Computed values

Formula, Space group, System, observed, Functional, Remark, Result
intermetallic VIrCoGa, F-43m, "Pd on the Co site, 1 out of 8", -, PET-OMat-S (machine-learned potential), -, substitution energy E_sub 0.20 eV
intermetallic SrAg4, I4/mmm, -, -, PET-OMAD-S (machine-learned potential), -, formation energy from the elements -0.10 eV atom⁻¹
intermetallic HfPd3, R-3m, "(0001) surface plane, 4.6 Å thick film", -, hybrid DFT (HSE06), -, "near-Fermi-level density of states (DOS, window half-width ≈ 0.2 eV) 0.447 states/eV per atom"
intermetallic CoPtNi3, R3m, "(11-20) surface plane, 3.9 Å thick film", -, hybrid DFT (HSE06), -, "near-Fermi-level density of states (DOS, window half-width ≈ 0.2 eV) 0.250 states/eV per atom; spin polarization near E_F 1.83 %; highest spin magnetic moment among all atomic sites 2.258 Bohr magnetons"
intermetallic AuCu14Zn, Amm2, "neutral N at an interstitial site, 48 atoms per supercell", -, hybrid DFT (HSE06), -, "near-Fermi-level density of states (DOS, window half-width ≈ 0.4 eV) 0.216 states/eV per atom"
cadmium arsenide (CdAs2), Pna2_1, -, "CdAs2 (I4122): formation enthalpy -18 kJ/mol, or -0.0622 eV/atom", DFT (PBEsol), -, formation energy from the elements -0.02 eV atom⁻¹
lanthanum bismuth aluminum oxide (LaBiAl2O6), Imm2, "P on the O site (site 2 of 3), 4.17% P doping", -, DD-RSH-CAM, doubtful, calculated largest spacing between adjacent energy levels near the Fermi level 1.557 eV; calculated energy separation between the highest filled and lowest empty states 1.557 eV
In2Ga5P2As5, Imm2, "neutral P-on-As antisite (site 4 of 5), 28-atom cell", -, DD-r2SCANH, -, calculated largest spacing between adjacent energy levels near the Fermi level 1.259 eV; calculated energy separation between the highest filled and lowest empty states 1.259 eV
rhodium platinum nickel germanide (RhPtNi2Ge2), P4mm, "Al on the Ge site (next to 4 Ni, 4 Pt and 1 Rh), 12.5% Al doping", -, TPSS, -, "near-Fermi-level density of states (DOS, window half-width ≈ 0.4 eV) 0.554 states/eV per atom"
LaAlTaNbO8, P2, -, -, DFT (r2SCAN), -, volume 12.1 Å³ per atom
Ga3Al2P5, Imm2, -, -, HISS, -, calculated E_gap 2.59 eV
KLi2Sb, -, "(010) film, about 14 Å thick (on the ordered crystal's own axes), with Ag for the outermost Li", -, DFT (PBEsol), -, electron affinity 2.86 eV
intermetallic Sc4PtIn3, P4/mmm, "(110) surface plane, 11.4 Å thick film", -, DFT (PBEsol), -, "near-Fermi-level density of states (DOS, window half-width ≈ 0.2 eV) 0.750 states/eV per atom"
lanthanum gold sulfide (LaAuS2), Pc, "neutral S vacancy (next to 2 Au), 32-atom supercell, referenced to the pure elements", -, DFT (PBEsol), -, formation energy E_f 2.13 eV
B2 RuAl, Pm-3m, "Hf substituting for Al, 1 in 16", -, MACE-MPA-0 (machine-learned potential), -, substitution energy E_sub -0.25 eV
NaBaAgSnSe4, I-4, -, -, optB88-vdW, -, directionally averaged hole effective mass (harmonic mean) 0.880 m0
In2Ga2STe5, Cm, "neutral Ga interstitial, 30 atoms per supercell", -, hybrid DFT (HSE06), -, calculated largest spacing between adjacent energy levels near the Fermi level 0.353 eV; calculated energy separation between the highest filled and lowest empty states 0.000 eV
zircon LuVO4, -, "Ru on the vanadium site, 1 out of 6", -, hybrid DFT (HSE06), -, calculated energy separation between the highest filled and lowest empty states 1.453 eV; total spin moment per cell 1 Bohr magnetons; highest spin magnetic moment among all atomic sites 0.497 Bohr magnetons
HfZnGa2, P4/mmm, "neutral Hf vacancy, 32-atom cell", -, DFT (r2SCAN), -, "near-Fermi-level density of states (DOS, window half-width ≈ 0.4 eV) 0.280 states/eV per atom"
Cd5Se3Te2, R3m, "(010) surface, 4.4 Å film", "CdSe0.6Te0.4 (hexagonal, P63mc): band gap 1.55 eV (film, optical absorption)", DFT (r2SCAN), -, calculated smallest valence-to-conduction band gap at the same k-point 2.311 eV
intermetallic Pt6PdAl, P4/mmm, "neutral antisite Pt on the Al sublattice, 32-atom supercell, referenced to the pure elements", -, DFT-LDA, doubtful: it includes the strain energy of another functional's geometry, formation energy E_f 2.73 eV
In2Al2BAs5, R3m, "(11-20) surface plane, 6.0 Å thick film", -, r2SCAN+D3(BJ)-ATM, -, calculated E_gap 0.34 eV
Mg2CdHgSe4, I-42m, "Ga substituting for Hg, 1 in 4", -, SevenNet-l3i5 (machine-learned potential), -, substitution energy E_sub -0.68 eV
Ba3Fe2ZnO9, P-3m1, -, -, hybrid DFT (HSE06), -, net magnetic moment μ 0.40 μB per atom
Hf3PdNi2Al3, P-62m, "(10-10) surface, 12.0 Å film", -, hybrid DFT (HSE06), -, vacuum work function 4.02 eV
sodium tantalum vanadium selenide (Na2TaVSe4), P-6m2, "(11-20) surface plane, 6.9 Å thick film", -, vdW-DF, -, vacuum work function 3.58 eV
strontium iridium silicide (SrIr2Si2), P4/nmm, -, -, MACE-MPA-0 (machine-learned potential), -, volume 18.1 Å³ per atom
barium indium oxide (Ba3InO), Pm-3m, -, -, DFT (PBEsol), -, Poisson's ratio (Voigt–Reuss–Hill average) 0.292
gallium aluminum nitride (Ga2Al3N5), Imm2, "Cd on the Ga site, 1 out of 10", -, DFT (PBEsol), "doubtful: the moment doesn't fit the electron count, so bands are partly filled on this k-mesh", total spin moment per cell 0.773 Bohr magnetons; highest spin magnetic moment among all atomic sites 0.155 Bohr magnetons
intermetallic Co4NiPt4Cu, Cm, -, -, PET-OMat-S (machine-learned potential), -, formation energy from the elements -0.01 eV atom⁻¹
intermetallic ZrRhAl2, P4/mmm, "Sn on the Al site, 1 out of 16", -, OFR2, doubtful: it includes the strain energy of another functional's geometry, substitution energy E_sub 0.84 eV
TiMo3Se7Te, P1, -, -, r2SCAN+D3(BJ), -, "near-Fermi-level density of states (DOS, window half-width ≈ 0.4 eV) 0.368 states/eV per atom"